| Compound | Symmetry | Case | Functional | Remark | Result | measured |
|---|---|---|---|---|---|---|
| scandium orthoborate | P21, no. 4 | - | HSE06 | - | computed least direct gap 6.08 eV | - |
| CaCr2Se4 | Fd-3m | - | HSE06 | - | computed least direct gap 2.11 eV | - |
| WAlO5 | C2221, no. 20 | - | HSE06+D3 | - | computed least direct gap 1.51 eV; density 6.33 g/cm³ | - |
| MoNbAlO7 | P21/c, no. 14 | NM calculation | r2SCAN+rVV10 | - | computed least direct gap 1.89 eV | - |
| Si5O6N4H4 | I-4, no. 82 | - | HSE06 | - | computed least direct gap 5.60 eV | - |
| Sn2Ca6O7F2 | P-3, no. 147 | - | r²SCAN | - | computed least direct gap 3.48 eV | - |
| Al3GaO6 | Pc, no. 7 | NM calculation | r²SCAN | - | computed least direct gap 5.78 eV | Al3GaO6 (alloy, R-3c): band gap 7.88 eV (film, XPS energy-loss onset) |
| Sn2WO7 | P21 | - | r2SCAN+rVV10 | - | computed least direct gap 2.20 eV | - |
| rocksalt manganese monoxide | Fm-3m, no. 225 | - | r2SCAN+U | - | computed least direct gap 2.70 eV | - |
| TaHfGa2N5 | Pmc21, no. 26 | - | r²SCAN | - | computed least direct gap 1.59 eV | - |
| VAuCl6 | P-1, no. 2 | - | r2SCAN+U+rVV10 | - | computed least direct gap 1.50 eV | - |
| ReBr2Cl2 | P2/m, no. 10 | - | HSE06+D3 | - | computed least direct gap 1.48 eV; density 5.73 g/cm³ | - |
| NaCuO2 | Fd-3m | - | HSE06 | - | computed least direct gap 2.12 eV; density 4.99 g/cm³; energy above competing phases 101 meV/atom | - |
| AlInO3 | C2/m, no. 12 | - | r2SCAN+rVV10 | - | computed least direct gap 3.37 eV | - |
| SiCO4 | C2 | - | r2SCAN+rVV10 | - | computed least direct gap 6.26 eV | - |
| ErYO6Se | C2/c, no. 15 | - | r2SCAN+rVV10 | 4f levels left out | computed least direct gap 2.76 eV | - |
| Y2IrO5 | P-1 | - | r²SCAN | - | computed least direct gap 0.30 eV | - |
| GaZnCuSe2S | C222, no. 21 | - | HSE06 | - | computed least direct gap 1.65 eV; density 5.04 g/cm³; energy above competing phases 16 meV/atom | - |
| Sc2ZnS4 | P4/mmm, no. 123 | - | HSE06 | - | computed least direct gap 0.45 eV | Sc2ZnS4 (Fd-3m): band gap 2.07 eV (powder, diffuse reflectance) |
| WNa4Se4S | P212121, no. 19 | NM calculation | r²SCAN | - | computed least direct gap 1.38 eV | - |
| ZnSbCl7 | C2/m, no. 12 | - | r2SCAN+rVV10 | - | computed least direct gap 2.12 eV | - |
| SrTiO5Te | P-1, no. 2 | - | r²SCAN | - | computed least direct gap 2.64 eV | - |
| BaTe2F10 | C2/c, no. 15 | - | HSE06+D3 | - | computed least direct gap 6.83 eV; density 4.93 g/cm³; energy above competing phases -30 meV/atom | - |
| IrTeF7 | C2/m | - | r2SCAN+rVV10 | - | computed least direct gap 1.72 eV | - |
| YbBeCl4 | Pnna | - | HSE06 | - | computed least direct gap 4.20 eV; density 3.98 g/cm³; energy above competing phases 22 meV/atom | - |
| Li5AsO | C2/m | - | HSE06 | - | computed least direct gap 2.24 eV; computed band gap with spin-orbit coupling 2.07 eV | - |
| CrSiTeO7 | P1 | - | r2SCAN+rVV10 | - | computed least direct gap 2.08 eV | - |
| CuSc3O6 | R-3 | - | r²SCAN | - | computed least direct gap 1.17 eV | - |
| Co2Sb2O5 | P-1, no. 2 | - | r2SCAN+U+rVV10 | - | computed least direct gap 2.07 eV | - |
| tetragonal hafnium dioxide | - | - | r2SCAN+rVV10 | - | computed least direct gap 5.30 eV | HfO2 (monoclinic, P21/c): smallest direct gap 5.61 eV (powder, 300 K, diffuse reflectance) |
| Nb3CaO6 | Immm, no. 71 | - | HSE06 | - | computed least direct gap 0.49 eV | - |
| CuBi2Cs3S5 | P2/c, no. 13 | - | r2SCANh | - | computed least direct gap 1.69 eV; density 4.91 g/cm³; energy above competing phases 40 meV/atom | - |